First-principles data

[r²SCAN+rVV10] NiTaO4 (space group I-4m2) (remark: doubtful: a missing or small moment may come from starting with too little spin, or none): density of states within about 0.4 eV of the Fermi level = 0.244 states/eV per atom
[r2SCAN] BaAg2S2 (space group I41/amd) (remark: without LO-TO splitting): top optical phonon = 332 cm-1
[HSE06] ZnSe (space group P63mc): calculated band gap = 2.45 eV; vs measured: ZnSe (zincblende, F-43m): band gap = 2.7 eV (298 K)
[HISS] Cd2Sn2As2BiSb (space group C2), at p = 2 GPa: volume = 30.4 Å³/atom
[r2SCAN] Ba2Zn2As2O (space group I4/mmm): elastic constant C33 = 52.37 GPa, elastic constant C44 = 11.08 GPa, Poisson's ratio (Hill average) = 0.282, longitudinal speed of sound in a polycrystal = 3.432 km/s, transverse speed of sound in a polycrystal = 1.890 km/s, elastic Debye temperature = 219.3 K
[r2SCAN] PdNi2In (space group P4/mmm): calculated band gap = 0.00 eV
[evGW0@PBEsol] Na2MgC2O6 (space group R-3m): calculated band gap = 7.40 eV
[r2SCAN] In2Al2N3As (space group Cmm2): lattice constant a = 6.836 Å, lattice constant b = 7.181 Å, lattice constant c = 5.021 Å, density = 5.396 g/cm³, mean distance to the nearest neighbour = 2.057 Å, shortest distance from N to its first shell of neighbours = 1.916 Å
[PBEsol] LaPd2Al (space group R-3m): energy of formation = -0.85 eV/atom
[r2SCAN] Hg6S2Te3Se (space group P1): density = 7.700 g/cm³, mean distance to the nearest neighbour = 2.650 Å, lattice constant a = 7.691 Å, lattice constant b = 7.696 Å, lattice constant c = 7.707 Å, mean distance from Se to its 4 nearest neighbours = 2.700 Å
[HSE06] NbN (space group P-62m): volume = 11.2 Å³/atom; vs measured: NbN (Fm-3m): volume = 10.52 Å³/atom (diffraction)
[PBEsol] Ta5Cr (space group C2/m), -2% axial strain in the [001] direction (remark: without LO-TO splitting): top optical phonon = 238 cm-1